DFT results

- HfCo (Pm-3m, cubic): r²SCAN formation energy -0.34 eV per atom
- ScRhTe (F-43m, cubic), light: 520, lifetime: 1, gap: G0W0, bands: semilocal: a photovoltaic cell's simulation (drift-diffusion, with G0W0's gap and AMSET on r²SCAN's bands) power conversion efficiency under 520 nm laser illumination 8.04 %, PV cell open circuit voltage under laser light (λ = 520 nm) 0.30 V, Isc per watt of incident laser power at 520 nm 418 mA/W, FF (laser, λ = 520 nm) 63 %
- ordered Al2CSe0.5S0.5 (I-4, tetragonal): AFQMC on the volume (with the RPA's size correction and r²SCAN's curve) auxiliary-field QMC bulk modulus B 113.7 GPa, AFQMC equilibrium volume 15.85 Å3/atom
- La2MoO6 (I-42m, tetragonal): r²SCAN calculated bandgap 3.97 eV [observed: band gap = 3.65 eV (powder, absorption edge from reflection spectrum)]
- Y2O2(O2) (C2/m, monoclinic): HSE calculated bandgap 5.74 eV
- TaNiPt2 (100) (Pmmn, orthorhombic), NSP calculation: r²SCAN surface energy γ 2.18 J m-2
- La3AlO6 (Cmc21, orthorhombic): HSE calculated direct gap Eg^dir 5.85 eV, calculated electronic band gap Eg with SOC included 5.79 eV
- TiTaSi (311) (Fmmm, orthorhombic): r²SCAN surface energy γ 2.53 J m-2
- LiHC2O2 (P-1, triclinic): HSE calculated bandgap 4.52 eV
- Sr2Fe(CN)2 (130) (Ibam, orthorhombic), NSP calculation: r²SCAN surface energy γ 0.90 J m-2
- ScTi2N3 (Immm, orthorhombic): r²SCAN bulk modulus 266 GPa
- β-Si3N4 (P63/m, hexagonal): r²SCAN+rVV10 formation energy -1.34 eV per atom [observed: formation enthalpy = -828 kJ/mol, or -1.226 eV/atom (powder, 298.15 K, fluorine combustion calorimetry)]
- MgSeO4 (Pnma, orthorhombic): r²SCAN bulk modulus 66 GPa
- LiSi2O4(OH) (C2/m, monoclinic): r²SCAN average volume per atom 11.4 Å3/atom
- SrZn2As2 (P-3m1, trigonal): AFQMC on cohesion (with the RPA's size correction) AFQMC atomization energy per atom 2.86 eV per atom, proportion of the cohesion energy arising from correlation effects 47.9 %
- NaHgSb (P63mc, hexagonal): r²SCAN mass density 7.30 g/cc, formation energy ΔEcp relative to the most competing phases -36 meV/atom, cohesive energy 1.71 eV per atom, total DOS at the Fermi energy 0.04 per eV per atom